{"formula": "Ga₂In", "sg": "I4/mmm", "xc": "AM05", "density of states within about 0.2 eV of the Fermi level [states/eV per atom]": 0.369, "mean Fermi velocity [10⁵ m/s]": 12.07}
{"formula": "Zn₄Pt₂Rh", "sg": "I4/mmm", "xc": "LDA", "remark": "doubtful", "density of states within about 0.2 eV of the Fermi level [states/eV per atom]": 0.325}
{"formula": "VHfSc₂O", "sg": "P4/mmm", "case": "on the lattice of Sc2HfNbO", "xc": "r²SCAN", "density of states within about 0.2 eV of the Fermi level [states/eV per atom]": 0.750, "spin polarisation near the Fermi level [%]": -4.64, "largest spin moment on one atom [μB]": 2.254}
{"formula": "V₃WC₄", "sg": "Pmm2", "xc": "HSE", "density of states within about 0.2 eV of the Fermi level [states/eV per atom]": 0.513}
{"formula": "V2GaC", "sg": "P63/mmc", "case": "+1.2% uniaxial strain along [11-20]", "xc": "GGA-PBEsol", "density of states within about 0.2 eV of the Fermi level [states/eV per atom]": 0.560, "energy relative to the unstrained cell [meV/atom]": 1.532, "uniaxial stress, positive in tension [GPa]": 3.584}
{"formula": "CsCl-type ruthenium aluminide", "xc": "GW (G₀W₀@PBEsol)", "density of states within about 0.2 eV of the Fermi level [states/eV per atom]": 0.769, "mean Fermi velocity [10⁵ m/s]": 5.799}
{"formula": "VWSi₂", "sg": "P4mm", "xc": "AM05", "density of states within about 0.2 eV of the Fermi level [states/eV per atom]": 0.490, "mean Fermi velocity [10⁵ m/s]": 3.524}
{"formula": "B2 iron monoaluminide", "xc": "LDA+SOC", "density of states within about 0.2 eV of the Fermi level [states/eV per atom]": 1.151, "largest spin moment on one atom [μB]": 0.708, "largest orbital moment on one atom, in size [μB]": 0.041, "experiment": "ordered moment = 0 μB (for Fe)"}
{"formula": "PdSr₂Ba₂", "sg": "P4/mmm", "xc": "rSCAN", "density of states within about 0.2 eV of the Fermi level [states/eV per atom]": 0.775}
{"formula": "Zn₂V₂C", "sg": "R3̄m", "xc": "HSE", "density of states within about 0.2 eV of the Fermi level [states/eV per atom]": 0.368, "shear modulus (Hill average) [GPa]": 36.11, "Young's modulus (Hill average) [GPa]": 98.88, "elastic constant C11 [GPa]": 233.1, "elastic constant C12 [GPa]": 150.1, "elastic constant C13 [GPa]": 46.32}
{"formula": "Y₄CNO₂", "sg": "I4/mmm", "xc": "OFR2", "density of states within about 0.2 eV of the Fermi level [states/eV per atom]": 0.184}
{"formula": "NbTi₃", "sg": "Cmcm", "xc": "GGA-PBEsol", "density of states within about 0.2 eV of the Fermi level [states/eV per atom]": 1.301}